DFT results

Formula & Space group & Case & Functional & Result & experimental value \\
\hline
Rb2AgYCl6 & Fm-3m & on the lattice of Rb2AgSbCl6 & r²SCAN & mean NN distance 2.849 Å; average Y-site bond length (6 nearest neighbors) 2.614 Å & - \\
Li2CuSb & F-43m & - & PBEsol & V/N 15.3 Å3/atom & - \\
ordered AlP$_{0.5}$Sb$_{0.5}$ & P-4m2 & - & PBE+D4 & θ$_{D}$ from elastic constants 373.7 K & - \\
rhombohedral bismuth iron oxide & R3c & at 10 GPa & PET-OMat-S (machine-learned potential) & V/N 11.9 Å3/atom & BiFeO3 (R3c) at ambient pressure: volume = 12.47 Å³/atom (295 K, diffraction) \\